Computed values

Calculations on hexagonal ordered Li3P0.5As0.5 in P-6m2, no. 187 (+1.5% biaxial strain in the (10-10) plane) with PET-MAD-S 1.6 (machine-learned potential) yield a volume per atom of 15.7 Å^3/atom.
Calculations on orthorhombic VHfO4 in Cmmm, no. 65 with DFT (PBE) yield a volume per atom of 11.4 Å^3/atom.
Calculations on monoclinic SnTiS2Se2 in Cm, no. 8 (-1.2% uniaxial strain along [100]) with PET-OMat-S (machine-learned potential) yield a volume per atom of 24.0 Å^3/atom.
With PET-OMat-S (machine-learned potential), we obtain for rhombohedral NiCo3Si8 in R-3m, no. 166 (-1% biaxial strain in the (10-10) plane) a volume per atom of 12.7 Å^3/atom.
With MACE-MPA-0 (machine-learned potential), we obtain for cubic Sn3ScGe4 in Pm-3m, no. 221 a volume per atom of 23.7 Å^3/atom.
Calculations on K2YTe2F in Cmmm with MACE-MPA-0 (machine-learned potential) yield a volume per atom of 32.5 Å^3/atom.
Calculations on trigonal ordered Hg0.5Zn0.5S0.5Te0.5 in P3m1, no. 156 with DFT (PBEsol) yield a volume per atom of 26.4 Å^3/atom.
With DFT (PBE), we obtain for Sr2ZrRuO6 in C2/m (-2.4% uniaxial strain along [001]) a volume per atom of 13.2 Å^3/atom.
With optB88-vdW, we obtain for tetragonal SnTiSr2O6 in I4/m, no. 87 a volume per atom of 12.8 Å^3/atom.
With PET-OMat-S (machine-learned potential), we obtain for monoclinic In2Sc5N7 in C2/m, no. 12 (-2.25% biaxial strain in the (001) plane) a volume per atom of 11.6 Å^3/atom.
Calculations on rhombohedral InBi2SbS6 in R3m, no. 160 with PBE+D3(BJ) yield a volume per atom of 24.1 Å^3/atom.
Measurements on NiSi (Pnma) find a volume of 12.09 Å³/atom (diffraction). Calculations on B2 nickel monosilicide in Pm-3m, no. 221 with PW91 yield a volume per atom of 11.5 Å^3/atom.